Benchmark for NaBS2 (R-3c)

Lattice constant a. Calculations give 15.1 Å with DFT (r2SCAN) and 15.17 Å with hybrid DFT (HSE06). In the lab it is 15.118 Å (diffraction).

Lattice constant c. Calculations give 7.575 Å with hybrid DFT (HSE06) and 7.47 Å with DFT (r2SCAN). Measurements give 7.512 Å (diffraction).

Volume. Calculations give 20.47 Å³/atom with DFT (r2SCAN) and 19.88 Å³/atom with r²SCAN+rVV10. In the lab it is 20.65 Å³/atom (diffraction).